Computed values

Within PBE+D3(BJ), orthorhombic SiS2 (Ibam) (+2.4% uniaxial strain along [100]) is found to have a shear modulus (VRH average) of 8.01 GPa, an E_Hill of 20.75 GPa, an E_strain of 0.165 meV per atom, a longitudinal stress in uniaxial tension (+) or compression (−) of 0.141 GPa and a polycrystalline Poisson's ratio ν (Hill average) of 0.295.

ZrNbCN (P3m1, #156) was studied in PET-MAD-S 1.6 (machine-learned potential), where its shear modulus (VRH average) equals 163.0 GPa, its E_Hill equals 405.3 GPa, its elastic modulus C11 equals 488.4 GPa, its elastic modulus C12 equals 147.7 GPa, its elastic modulus C13 equals 133.0 GPa and its elastic modulus C33 equals 565.9 GPa.

Within PBEsol, zinc-blende ZnS (F-43m) is found to have a shear modulus (VRH average) of 34.34 GPa, an E_Hill of 89.92 GPa, an elastic modulus C11 of 106.0 GPa, an elastic modulus C12 of 64.87 GPa, an elastic modulus C44 of 48.37 GPa and a polycrystalline Poisson's ratio ν (Hill average) of 0.309. In the lab, ZnS (F-43m) shows a shear modulus of 33 GPa (cubic, polycrystal, 293 K), a Young's modulus of 75 GPa (zincblende), a C11 of 104 GPa (cubic, single crystal), a C12 of 64.75 GPa (cubic, single crystal, 293 K), a C44 of 46.1 GPa (at room temperature, on a single crystal) and a Poisson's ratio of 0.29 (sphalerite, CVD material).

Within PBEsol, Cu2InGaTe4 (I-4, #82) is found to have a shear modulus (VRH average) of 23.37 GPa, an E_Hill of 61.14 GPa, a highest Gamma-point phonon wavenumber of the calculated cell of 195.0 cm-1, a mixing energy relative to CuInTe2 and CuGaTe2 in the I-42d structure of 3.842 meV per atom, a polycrystalline Poisson's ratio ν (Hill average) of 0.308 and a speed of sound (longitudinal, polycrystalline) of 3.732 km s⁻¹.

Within PET-OMAD-S (machine-learned potential), CrMo3 (Fm-3m, #225) is found to have a shear modulus (VRH average) of 88.01 GPa, an E_Hill of 236.8 GPa, a highest Gamma-point phonon wavenumber of the calculated cell of 243.9 cm-1, a mixing enthalpy (reference states: Cr and Mo, both in space group Im-3m) of 55.43 meV per atom, a polycrystalline Poisson's ratio ν (Hill average) of 0.346 and a speed of sound (longitudinal, polycrystalline) of 6.161 km s⁻¹.

half-Heusler TiNiSi was studied in PET-OMat-S (machine-learned potential), where its shear modulus (VRH average) equals 90.33 GPa, its E_Hill equals 222.8 GPa, its elastic modulus C11 equals 256.9 GPa, its elastic modulus C12 equals 80.47 GPa, its elastic modulus C44 equals 91.76 GPa and its polycrystalline Poisson's ratio ν (Hill average) equals 0.233.

B1 barium monosulfide (at a pressure of 1.5 GPa) was studied in LDA, where its shear modulus (VRH average) equals 28.64 GPa, its E_Hill equals 73.73 GPa, its elastic modulus C11 equals 133.4 GPa, its elastic modulus C12 equals 19.91 GPa and its elastic modulus C44 equals 17.44 GPa.

Within PBEsol, ZnCd3Te4 (P-43m, #215) is found to have a shear modulus (VRH average) of 16.19 GPa, an E_Hill of 43.22 GPa, a highest Gamma-point phonon wavenumber of the calculated cell of 166.2 cm-1, a mixing energy relative to CdTe and ZnTe in the F-43m structure of 6.656 meV per atom, a polycrystalline Poisson's ratio ν (Hill average) of 0.335 and a speed of sound (longitudinal, polycrystalline) of 3.346 km s⁻¹.

MoCo2Ag (P4/mmm, #123) was studied in MACE-MPA-0 (machine-learned potential), where its shear modulus (VRH average) equals 70.55 GPa, its E_Hill equals 187.1 GPa, its elastic modulus C11 equals 250.2 GPa, its elastic modulus C12 equals 97.60 GPa, its elastic modulus C13 equals 173.8 GPa and its elastic modulus C33 equals 266.3 GPa.

Within PET-OMAD-S (machine-learned potential), rock-salt lanthanum monophosphide (Fm-3m, #225) is found to have a shear modulus (VRH average) of 20.14 GPa, an E_Hill of 54.96 GPa, an elastic modulus C11 of 151.6 GPa, an elastic modulus C12 of 25.64 GPa, an elastic modulus C44 of 7.02 GPa and a polycrystalline Poisson's ratio ν (Hill average) of 0.364.

Within PBEsol, CuAu-ordered Ga2PAs is found to have a shear modulus (VRH average) of 47.78 GPa, an E_Hill of 118.9 GPa, an elastic modulus C11 of 149.9 GPa, an elastic modulus C12 of 27.45 GPa and an elastic modulus C13 of 55.07 GPa.

Within PBEsol, AlBPSb (P3m1, #156) (uniaxial [0001] strain of +0.8%) is found to have a shear modulus (VRH average) of 58.64 GPa, an E_Hill of 144.0 GPa, an elastic modulus C11 of 180.6 GPa, an elastic modulus C12 of 47.79 GPa and an elastic modulus C13 of 30.17 GPa.

rock-salt barium monoselenide (Fm-3m, #225) (+1.5% isotropic strain within the (001) plane) was studied in PBEsol, where its shear modulus (VRH average) equals 22.09 GPa, its E_Hill equals 54.95 GPa, its E_strain equals 4.368 meV per atom, its avg. in-plane stress (+ = tension) equals 1.397 GPa and its polycrystalline Poisson's ratio ν (Hill average) equals 0.244.

diberyllium carbide (Fm-3m, #225) was studied in PBEsol, where its shear modulus (VRH average) equals 238.4 GPa, its E_Hill equals 516.9 GPa, its elastic modulus C11 equals 583.0 GPa, its elastic modulus C12 equals 19.30 GPa and its elastic modulus C44 equals 213.1 GPa. In experiments on it, the Young's modulus is 314.4 GPa (CaF2 type).

Within PBEsol, anatase-type tin(IV) oxide is found to have a shear modulus (VRH average) of 50.31 GPa, an E_Hill of 136.0 GPa, an energy relative to the rutile phase of 74.26 meV per atom, a polycrystalline Poisson's ratio ν (Hill average) of 0.352 and a speed of sound (longitudinal, polycrystalline) of 6.027 km s⁻¹. Measurements on SnO2 (P42/mnm) find a shear modulus of 101.7 GPa, a Young's modulus of 263 GPa (298 K) and a Poisson's ratio of 0.29 (298 K). Measurements on SnO2 (rutile, P42/mnm) find a longitudinal speed of sound of 7.062 km/s (298 K, Hill average from single-crystal constants, ultrasonic pulse).

TiRu (R-3m) was studied in PET-OMAD-S (machine-learned potential), where its shear modulus (VRH average) equals 103.1 GPa, its E_Hill equals 265.0 GPa, its elastic modulus C11 equals 396.4 GPa, its elastic modulus C12 equals 110.9 GPa, its elastic modulus C44 equals 82.68 GPa and its highest Gamma-point phonon wavenumber of the calculated cell equals 268.5 cm-1.

Within PBEsol, gallium(III) antimonide (at a pressure of 6 GPa) is found to have a shear modulus (VRH average) of 33.47 GPa, an E_Hill of 87.98 GPa, an elastic modulus C11 of 108.8 GPa, an elastic modulus C12 of 64.05 GPa and an elastic modulus C44 of 43.87 GPa. In the lab, GaSb (F-43m) at ambient pressure shows a shear modulus of 34 GPa (polycrystal, 298 K), a C11 of 88.39 GPa (single crystal, 298 K) and a C12 of 40.3 GPa (at 298 K, from ultrasonic wave velocities). In the lab, GaSb (cubic, F-43m) at ambient pressure shows a C44 of 43.3 GPa (298 K). In the lab, GaSb (zincblende, F-43m) at ambient pressure shows a Young's modulus of 88 GPa (isotropic polycrystal average).

potassium fluoride (Fm-3m, #225) was studied in PBEsol, where its shear modulus (VRH average) equals 18.33 GPa, its E_Hill equals 46.60 GPa, its elastic modulus C11 equals 71.80 GPa, its elastic modulus C12 equals 14.94 GPa and its elastic modulus C44 equals 13.57 GPa. Experimentally, it has a shear modulus of 16.4 GPa (single crystal, Voigt-Reuss-Hill average of single-crystal constants), a Young's modulus of 42.58 GPa (NaCl structure, polycrystal, 298 K, Voigt-Reuss-Hill average of single-crystal constants, from single-crystal elastic constants), a C11 of 65.6 GPa (NaCl structure, single crystal, 298 K, adiabatic, ultrasonic), a C12 of 15.2 GPa (single crystal, 300 K) and a C44 of 12.8 GPa (rock salt, single crystal).

Within PBEsol, delafossite silver indium oxide (+1% isotropic strain within the (0001) plane) is found to have a shear modulus (VRH average) of 31.52 GPa, an E_Hill of 86.87 GPa, an elastic modulus C11 of 164.3 GPa, an elastic modulus C12 of 68.25 GPa and an elastic modulus C13 of 86.96 GPa.

Within PBEsol, 2H-SiGe (-2.4% isotropic strain within the (0001) plane) is found to have a shear modulus (VRH average) of 58.92 GPa, an E_Hill of 146.9 GPa, an elastic modulus C11 of 189.9 GPa, an elastic modulus C12 of 60.85 GPa and an elastic modulus C13 of 39.64 GPa.

Within PET-OMAD-S (machine-learned potential), BeZnS2 (P-4m2) is found to have a shear modulus (VRH average) of 45.90 GPa, an E_Hill of 116.5 GPa, a highest Gamma-point phonon wavenumber of the calculated cell of 570.0 cm-1, a mixing energy relative to ZnS and BeS in the F-43m structure of 26.03 meV per atom, a polycrystalline Poisson's ratio ν (Hill average) of 0.269 and a speed of sound (longitudinal, polycrystalline) of 6.472 km s⁻¹.

Be4Se3S (P-43m, #215) was studied in PBEsol, where its shear modulus (VRH average) equals 56.40 GPa, its E_Hill equals 138.0 GPa, its highest Gamma-point phonon wavenumber of the calculated cell equals 624.9 cm-1, its mixing energy relative to BeSe and BeS in the F-43m structure equals 10.72 meV per atom, its polycrystalline Poisson's ratio ν (Hill average) equals 0.224 and its speed of sound (longitudinal, polycrystalline) equals 6.369 km s⁻¹.

Within r2SCAN, CsCl-type caesium iodide is found to have a shear modulus (VRH average) of 7.52 GPa, an E_Hill of 18.74 GPa, an elastic modulus C11 of 24.34 GPa, an elastic modulus C12 of 6.30 GPa and an elastic modulus C44 of 6.65 GPa. When CsI (Pm-3m) is measured, the shear modulus is 7.1 GPa (cubic, 293 K, polycrystal average from single-crystal data), the Young's modulus is 18 GPa, the C11 is 24.46 GPa (CsCl type, single crystal, 298 K, adiabatic), the C12 is 6.7 GPa (single crystal, 298 K, adiabatic) and the C44 is 6.3 GPa (293 K).

CaPb2P2 (P-3m1, #164) was studied in PET-MAD-S 1.6 (machine-learned potential), where its shear modulus (VRH average) equals 13.86 GPa, its E_Hill equals 36.45 GPa, its elastic modulus C11 equals 76.37 GPa, its elastic modulus C12 equals 25.93 GPa, its elastic modulus C13 equals 17.06 GPa and its elastic modulus C33 equals 40.45 GPa.

Within PET-OMat-S (machine-learned potential), WMo2Pt (P4/mmm, #123) is found to have a shear modulus (VRH average) of 94.80 GPa, an E_Hill of 253.3 GPa, an elastic modulus C11 of 321.7 GPa, an elastic modulus C12 of 233.1 GPa, an elastic modulus C13 of 224.7 GPa and an elastic modulus C33 of 309.4 GPa.

Within PET-OMat-S (machine-learned potential), LiAlGe (P4/nmm, #129) is found to have a shear modulus (VRH average) of 19.88 GPa, an E_Hill of 51.09 GPa, an elastic modulus C11 of 82.35 GPa, an elastic modulus C12 of 26.31 GPa, an elastic modulus C13 of 17.94 GPa and an elastic modulus C33 of 69.81 GPa.

Within PBEsol, ZnO (F-43m) (+0.75% biaxial strain in the (001) plane) is found to have a shear modulus (VRH average) of 39.17 GPa, an E_Hill of 107.8 GPa, an E_strain of 0.262 meV per atom, a polycrystalline Poisson's ratio ν (Hill average) of 0.376 and a speed of sound (longitudinal, polycrystalline) of 5.871 km s⁻¹. In experiments on unstrained ZnO (P63mc), the shear modulus is 44.3 GPa, the Young's modulus is 123 GPa and the Poisson's ratio is 0.358 (single crystal). In experiments on unstrained ZnO (hexagonal, point group 6mm, P63mc), the longitudinal speed of sound is 6400 m/s (single crystal, extensional mode).

Within PET-OMat-S (machine-learned potential), ZrVC2 (P4/mmm) is found to have a shear modulus (VRH average) of 163.8 GPa, an E_Hill of 399.5 GPa, an elastic modulus C11 of 444.6 GPa, an elastic modulus C12 of 154.7 GPa, an elastic modulus C13 of 107.0 GPa and an elastic modulus C33 of 508.2 GPa.

Na4HCl3 (Pm-3m, #221) was studied in PBEsol, where its shear modulus (VRH average) equals 15.54 GPa, its E_Hill equals 38.58 GPa, its highest Gamma-point phonon wavenumber of the calculated cell equals 438.9 cm-1, its polycrystalline Poisson's ratio ν (Hill average) equals 0.241, its speed of sound (longitudinal, polycrystalline) equals 4.790 km s⁻¹ and its transverse sound velocity v_t of the polycrystalline aggregate equals 2.797 km s⁻¹.

Within PET-OMAD-S (machine-learned potential), Na2O (Fm-3m) (at 7.5 GPa) is found to have a shear modulus (VRH average) of 36.07 GPa, an E_Hill of 93.75 GPa, an elastic modulus C11 of 139.1 GPa, an elastic modulus C12 of 47.43 GPa, an elastic modulus C44 of 30.71 GPa and a polycrystalline Poisson's ratio ν (Hill average) of 0.300.

Within PET-OMAD-S (machine-learned potential), ScInN2 (P4/mmm, #123) is found to have a shear modulus (VRH average) of 116.2 GPa, an E_Hill of 287.4 GPa, an elastic modulus C11 of 369.2 GPa, an elastic modulus C12 of 71.21 GPa, an elastic modulus C13 of 116.2 GPa and an elastic modulus C33 of 291.2 GPa.

ScGaAl2N4 (P-42m, #111) (+3.6% isotropic strain within the (001) plane) was studied in PBEsol, where its shear modulus (VRH average) equals 71.62 GPa, its E_Hill equals 187.5 GPa, its elastic modulus C11 equals 257.4 GPa, its elastic modulus C12 equals 109.0 GPa and its elastic modulus C13 equals 144.1 GPa.